First-principles data

With DFT (PBE), we obtain for the (11-20) surface plane of w-aluminum nitride (d_slab = 9.4 Å) a calculated band-gap energy of 2.9 eV. Experiment gives bulk AlN (wurtzite, P63mc) a band gap of 6.3 eV (298 K).

With HSEsol, we obtain for Al4MgO8Zn (F-43m) a calculated band-gap energy of 6.3 eV.

With hybrid DFT (HSE06), we obtain for a 2D form of Cl4MnNi a calculated band-gap energy of 3.5 eV.

Calculations on the (010) surface plane of CdHgTe3Zn (Cm) (d_slab = 4.6 Å) with HSE06@PBE yield a calculated band-gap energy of 2.4 eV.

With hybrid DFT (HSE06), we obtain for the (110) surface of Pb4TeSSe2 (P4mm) (12.3 Å film) a calculated band-gap energy of 1.3 eV.

Calculations on O6PbSn2Sr (P4/mmm) with DFT (PBE) yield a calculated band-gap energy of 1.2 eV.

With DFT (PBEsol), we obtain for the (11-20) surface plane of MgO2Zn (P3m1) (d_slab = 4.9 Å) a calculated band-gap energy of 2.3 eV. As measured, Mg0.5Zn0.5O (alloy) has a band gap of 4.5 eV (film, metastable solid solution).

With RPBE, we obtain for Mg3HgTe4 (P-43m) a calculated band-gap energy of 1.5 eV.

With DFT (PBEsol), we obtain for the (110) surface plane of BC8 germanium (H-capped slab of thickness 4.9 Å) a calculated band-gap energy of 1.4 eV.

Calculations on La4O12SiZr2 (R-3) with HSE06@PBE yield a calculated band-gap energy of 6.3 eV.

With PW91, we obtain for the (11-20) surface plane of CSi5 (P3m1) (d_slab = 7.2 Å) a calculated band-gap energy of 0.0 eV.

With revPBE, we obtain for the (100) surface plane of Al5AsP4 (I-4) (d_slab = 13.2 Å) a calculated band-gap energy of 0.5 eV.

With r²SCAN+D3(BJ), we obtain for Al2PSb (P-4m2) a calculated band-gap energy of 0.9 eV.

With DFT (r2SCAN), we obtain for CHf6N5 (C2/m) a calculated band-gap energy of 0.0 eV.

Calculations on the (010) surface plane of Bi2Pb2Te5 (Cm) (d_slab = 12.7 Å) with HSE06@PBE yield a calculated band-gap energy of 1.4 eV.

Calculations on the (001) surface plane of hafnium phosphide (Fm-3m) (d_slab = 13.1 Å) with DFT (PBEsol) yield a calculated band-gap energy of 0.0 eV.

Calculations on the (110) surface plane of HZO (I41/a) (d_slab = 7.1 Å) with HSE06@PBE yield a calculated band-gap energy of 5.6 eV.

Calculations on the (110) surface of diamond cubic Si (Fd-3m) (11.5 Å film, hydrogen-capped) with HSE06@PBE yield a calculated band-gap energy of 1.6 eV. Measurements on bulk Si (crystalline, Fd-3m) find a band gap of 1.1 eV.

With HSEsol, we obtain for the (001) surface of beta-TaNO (P21/c) (5.1 Å film) a calculated band-gap energy of 3.0 eV. Experimentally, bulk TaNO (P21/c) has a band gap of 2.4 eV.

With PBE+D3, we obtain for a 2D form of γ-AlHO2 (Cmc21) (1 ML) a calculated band-gap energy of 4.6 eV.

With WC, we obtain for Al2CoNi (P4/mmm) a calculated band-gap energy of 0.0 eV.

Calculations on the (10-10) surface plane of AlGa5N6 (P31m) (d_slab = 14.4 Å) with PBE0@PBE yield a calculated band-gap energy of 3.9 eV.

With DFT (r2SCAN), we obtain for a slab model of the (10-10) surface of strontium (t ≈ 11 Å, outermost Sr atoms replaced with Mg) a calculated band-gap energy of 0.0 eV.

Calculations on the (110) surface plane of half-Heusler CoSbTa (d_slab = 6.3 Å) with DFT (PBE) yield a calculated band-gap energy of 0.0 eV.

With DFT (PBE), we obtain for the (110) surface plane of cubic aluminum antimonide (d_slab = 11.0 Å) a calculated band-gap energy of 0.6 eV. Measurements on bulk AlSb (F-43m) find a band gap of 1.6 eV (300 K).

Calculations on the (001) surface plane of MnP-type platinum monogermanide (Pnma) (d_slab = 9.2 Å) with DFT (LDA) yield a calculated band-gap energy of 0.0 eV. In the lab, bulk PtGe (Pnma) shows a band gap of 0 eV (a metal, no gap).

Calculations on α-quartz silica (P3121) with DFT (r2SCAN) yield a calculated band-gap energy of 6.2 eV. As measured, SiO2 (P3121) has a band gap of 9.0 eV (quartz, approximate).

With hybrid DFT (HSE06), we obtain for the (11-20) surface plane of ferroelectric lithium tantalate (R3c) (d_slab = 7.8 Å) a calculated band-gap energy of 4.6 eV. Measurements on bulk LiTaO3 (R3c) find a band gap of 4.64 eV (optical absorption edge).

Calculations on C7Si5 (Cm) with DFT (LDA) yield a calculated band-gap energy of 0.0 eV.

Calculations on the (0001) surface plane of α-quartz germania (d_slab = 5.7 Å) with DFT (r2SCAN) yield a calculated band-gap energy of 2.6 eV. In the lab, bulk GeO2 (hexagonal, quartz type, P3121) shows a band gap of 6.6 eV.

Calculations on the (100) surface of Cd2SSe (P4/nmm) (6.0 Å film) with DFT (LDA) yield a calculated band-gap energy of 0.0 eV.

Calculations on the (11-20) surface plane of AlB2-type chromium diboride (P6/mmm) (d_slab = 7.4 Å) with DFT (PBEsol) yield a calculated band-gap energy of 0.0 eV. Experimentally, bulk CrB2 (P6/mmm) has a band gap of 0 eV (a metal, no gap).